Simulation summary

tetragonal Mg2Ga9Al (P4/mmm), Si-on-Ga substitution (Si_Ga) (site 1 of 4), 1 in 18 by r²SCAN+D3(BJ) (remark: doubtful: it includes the strain energy of another functional's geometry) => substitution energy 0.73 eV
orthorhombic In3Te (Pnma), (1 1 0) face, 8.8 Å film by HSE06 (remark: doubtful) => DOS near EF (about ±0.2 eV) 0.175 states/eV per atom
trigonal ScPdP (P31m), neutral Sc-on-Pd antisite (Sc_Pd), 27-atom cell by r²SCAN+D3(BJ) => DOS near EF (about ±0.4 eV) 0.372 states/eV per atom
tetragonal Cs2MoOCl5 (I4mm), (1 0 0) face, 7.2 Å film by PBEsol => CBM depth below vacuum 4.56 eV
monoclinic InAl5Se5S (Cm) by r²SCAN-L (remark: doubtful) => electron effective mass m* 0.49 mₑ
rhombohedral PbBrI (R-3m), neutral Br self-interstitial (Br_i), 24-atom cell, from the pure elements by rVV10 => E_f 0.40 eV
monoclinic ScNiAl4 (P21/m), (1 1 0) face, 3.8 Å film by HSE06 (remark: doubtful: it includes the strain energy of another functional's geometry) => surface formation energy 1.70 J m⁻²
B-tantalum(V) oxide (C2/c), Ir-on-Ta substitution (Ir_Ta), 12.5% Ir by HSE06 => calculated widest DOS gap near the Fermi level EF 1.548 eV, calculated energy separation between the highest filled and lowest empty states 1.547 eV, total magnetization of the cell 2 Bohr magnetons, largest on-site spin moment 0.951 Bohr magnetons [experiment: undoped Ta2O5 (phase not stated): band gap 4.0 eV]
Ga7Te10 (R32), Cu substituting for Te (site 1 of 5), 1 in 20 by PET-OMat-S (machine-learned potential) => substitution energy 2.55 eV
tetragonal RuPt3 (P4/mmm), (1 1 0) face, 9.7 Å film by HSE06 => WF 5.50 eV
Cd8Hg2TeS3Se6 (Pm) by PET-OMAD-S+D3(BJ) (machine-learned potential) => mean atomic volume 26.8 Å3/atom
rock-salt tin monotelluride (Fm-3m), Ta-on-Sn substitution (Ta_Sn), 1 in 16 by HISS (remark: doubtful) => calculated widest DOS gap near the Fermi level EF 0.421 eV, calculated energy separation between the highest filled and lowest empty states 0.421 eV [experiment: undoped SnTe (Fm-3m): band gap 0.18 eV]
tetragonal K2Li3AgV2O8 (P-4) by HSE06 => formation energy -2.16 eV/atom
Ti3Ta2C4 (C2/m), Nb substituting for Ta, 1 in 6 by LDA (remark: doubtful: it includes the strain energy of another functional's geometry) => substitution energy 0.09 eV
monoclinic PbSnSSe (Pm), 2D sheet, 2 layers by LDA (remark: doubtful) => ionization energy 5.17 eV
triclinic RbSbF3Br (P-1), (0 1 0) face, 20.4 Å film by PBEsol => ionization energy 5.97 eV
CoNi2Al2, (001)-cut slab, about 7 Å thick (on the ordered crystal's own axes), with Cu for the outermost Ni by PBEsol+SOC => WF 4.62 eV
tetragonal YCo2Ga2 (I4/mmm) by MACE-MPA-0 (machine-learned potential) (remark: without LO-TO splitting) => highest Γ-point phonon frequency 265 1/cm
HfZrTaSe6 (P3m1), Nb substituting for Ta, 1 in 4 by rev-vdW-DF2 (remark: doubtful: it includes the strain energy of another functional's geometry) => substitution energy -0.09 eV
Ag4AlInGa2S8 (C2/m) by HSE06 => calculated band gap 1.84 eV
rhombohedral AgInSe2 (AISe) (R-3m), Mn-on-Ag substitution (Mn_Ag), 1 in 7 by r²SCAN => substitution energy -1.29 eV
monoclinic VMoSn3Te10 (Cm) by PBEsol => formation energy -0.14 eV/atom
L12 TiPd3 (Pm-3m), Ag substituting for Pd, 1 in 24 by LDA (remark: doubtful) => DOS near EF (about ±0.4 eV) 1.126 states/eV per atom
orthorhombic SrMgSn (Pnma), (0 0 1) face, 13.1 Å film by PBEsol => CBM depth below vacuum 2.39 eV
ferroelectric LiNbO3 (R3c), As substituting for O, 1 in 24 by r²SCAN (remark: doubtful: the cells may differ in a second way, such as a distortion that only some of them made, so their differences needn't come from the stated change) => calculated widest DOS gap near the Fermi level EF 1.570 eV, calculated energy separation between the highest filled and lowest empty states 0.000 eV [experiment: undoped LiNbO3 (R3c): band gap 4.0 eV (approximate)]
orthorhombic Hf3Rh2CuGaAl2 (Amm2), (0 1 0) face, 12.4 Å film by PBEsol => WF 4.21 eV
orthorhombic Ca3RhCu (Pmmn), (0 0 1) face, 6.5 Å film by rVV10 (remark: doubtful) => DOS near EF (about ±0.2 eV) 0.335 states/eV per atom
SrZn2Al5 (Immm), Tl substituting for Al (7-fold site), 1 in 20 by optB88-vdW (remark: doubtful: it includes the strain energy of another functional's geometry) => substitution energy 0.71 eV
orthorhombic NbRhNi (Amm2), (1 0 0) face, 13.5 Å film by HSE06 => DOS near EF (about ±0.2 eV) 0.396 states/eV per atom
hexagonal HfZrN2 (P63/mmc) by PET-OMat-S (machine-learned potential) (remark: without LO-TO splitting) => highest Γ-point phonon frequency 555 1/cm
h-yttrium indate, Lu-on-Y substitution (Lu_Y) (site 2 of 2), 1 in 6 by PBEsol+SOC => calculated widest DOS gap near the Fermi level EF 1.998 eV, calculated energy separation between the highest filled and lowest empty states 1.998 eV [experiment: undoped YInO3 (P63cm): band gap 3.8 eV (powder, diffuse reflectance edge)]
tetragonal Au4Cu3 (I4/mmm), (1 0 0) face, 4.4 Å film by optPBE-vdW (remark: doubtful: it includes the strain energy of another functional's geometry) => surface formation energy 1.21 J m⁻²